## rhombohedral ordered LiAg2Sn0.5Ge0.5 (space group #166), neutral silver on the germanium site, 32-atom cell, μ_i = μ_i(pure element)
PET-OMAD-S (machine-learned potential) results
defect formation enthalpy ΔH_f: 0.16 eV

## omeiite (OsAs2) (space group Pnnm), C substituting for As, 1 in 16
revTPSS results
remark: doubtful: it includes the strain energy of another functional's geometry
substitution energy E_sub: 3.83 eV

## trigonal ordered In0.5Al0.5N (space group #156), (11-20) surface plane, 8.3 Å thick film
PBE+D3(BJ) results
CBM depth below vacuum: 4.26 eV

## trigonal GeSSe (space group #156), 2D form, 1 layer thick
PBE+D3 results
remark: doubtful: it includes the strain energy of another functional's geometry
E_f: -0.13 eV/atom

## monoclinic MgZn2O3 (space group #12), (100) surface plane, 13.4 Å thick film
PBE+D3(BJ) results
CBM depth below vacuum: 4.01 eV

## tetragonal WMoCuAl5 (space group #123)
PBEsol results
a: 3.758 Å
lattice parameter c: 8.188 Å

## rhombohedral ordered In0.5Ga0.5P0.5As0.5 (space group #160), (11-20) surface plane, 6.2 Å thick film
PBEsol+D3(BJ) results
ionisation energy: 5.09 eV

## IrSbTe (space group Pca21), (100) surface, 9.6 Å film
r²SCAN results
CBM depth below vacuum: 4.65 eV

## M'-type LuTaO4
r²SCAN results
a: 5.068 Å
unit-cell parameter b: 5.423 Å
lattice parameter c: 5.251 Å
theoretical density: 9.719 g/cm³
mean nearest-neighbour distance: 1.972 Å
lattice angle β of the conventional cell: 96.13 °
experiment: a = 5.237, b = 5.424, c = 5.058 Å (M'-type fergusonite, P2/a, ceramic, P2/a setting, powder XRD, on the paper's own axes); LuTaO4 (phase not stated): density = 9.75 g/cm³

## orthorhombic InCl (space group #63), (100) surface plane, 6.4 Å thick film
HSE06@PBE results
calculated E_gap: 2.49 eV

## HfZrS3Se, P substituting for S (site 1 of 3) in a sheet, 8.33% P
PBE results
calculated largest energy gap near the Fermi level: 0.616 eV
calculated gap between the highest occupied and lowest unoccupied levels: 0.000 eV

## ferroelectric LiNbO3 (space group R3c), (11-20) surface, 7.7 Å film
WC results
remark: doubtful: it includes the strain energy of another functional's geometry
surface energy γ: 1.30 J/m²

## monoclinic InAlO3 (space group #12), (100) surface plane, 18.9 Å thick film
PBE0@PBE results
calculated E_gap: 4.82 eV

## trigonal ordered SnSSe0.5Te0.5 (space group #156), neutral tin vacancy defect (next to 3 S and 3 Te), 24 atoms per supercell
LDA results
near-Fermi-level density of states (DOS, window half-width ≈ 0.4 eV): 0.270 states/eV per atom

## orthorhombic SnGeSi4 (space group #44)
LDA results
remark: doubtful: it includes the strain energy of another functional's geometry
E_f: 0.10 eV/atom

## monoclinic FeTeS (space group #14)
PBE results
a: 5.889 Å
unit-cell parameter b: 5.926 Å
lattice parameter c: 5.969 Å
theoretical density: 6.895 g/cm³
mean nearest-neighbour distance: 2.395 Å
lattice angle β of the conventional cell: 94.73 °

## tetragonal NbCo2Al (space group #123)
PBE results
remark: without LO-TO splitting
highest optical phonon frequency at Γ: 336 cm^-1

## FePt, slab model of the (110) surface, roughly 8 Å in thickness, outermost Fe sites occupied by Co
WC results
total magnetic moment per atom: 1.42 μB/atom

## GeSi3 (space group P21/m), P substituting for Ge (next to 3 Ge and 1 Si), 25% P
revTPSS results
calculated gap between the highest occupied and lowest unoccupied levels: 0.000 eV

## trigonal Sc3InGa2N6 (space group #156)
PBEsol0 results
calculated E_gap: 3.03 eV

## trigonal ZnPbNP (space group #156), (11-20) surface plane, 3.8 Å thick film
PBEsol results
ionisation energy: 5.44 eV

## monoclinic ordered Hf0.5Zr0.5S2 (space group #10), 2D form, N = 3 layers
optB88-vdW results
CBM depth below vacuum: 5.70 eV

## rhombohedral Zr3Si3N8 (space group #146), neutral nitrogen vacancy defect (next to 2 Si), 28 atoms per supercell
r²SCAN results
total spin magnetic moment of the cell: 0.999 Bohr magnetons
maximum spin magnetic moment on a single atom: 0.106 Bohr magnetons

## monoclinic BiAs (space group #12), (100) surface plane, 7.2 Å thick film
PBEsol results
surface energy γ: 0.28 J/m²

## rhombohedral Hg2AsI (space group #160), (11-20) surface plane, 9.0 Å thick film
PBEsol results
calculated E_gap: 1.34 eV

## BiSbSe3 (space group R3m), sheet, 2 layers
HSE06@PBE results
remark: doubtful
CBM depth below vacuum: 4.80 eV

## trigonal ScCuSi (space group #157)
PBEsol results
near-Fermi-level density of states (DOS, window half-width ≈ 0.4 eV): 0.250 states/eV per atom

## Ga2TeSe (space group R3m), sheet, 3 layers
PBE+D3(BJ) results
mean nearest-neighbour distance: 2.513 Å
distance between the outermost atomic planes: 21.04 Å
mean interlayer d-spacing: 8.072 Å

## orthorhombic NiAl2 (space group #71), (001) surface plane, 4.0 Å thick film
PBE results
work function: 4.14 eV

## orthorhombic K2PdO2 (space group #71), (010) surface plane, 7.9 Å thick film
r²SCAN results
CBM depth below vacuum: 1.89 eV

## rhombohedral ordered Hg0.4Zn0.6S0.8Se0.2 (space group #160), (11-20) surface plane, 7.9 Å thick film
PBEsol results
CBM depth below vacuum: 4.37 eV

## orthorhombic NiGe (space group #62), (100) surface plane, 10.6 Å thick film
PBE results
remark: doubtful: it includes the strain energy of another functional's geometry
surface energy γ: 1.66 J/m²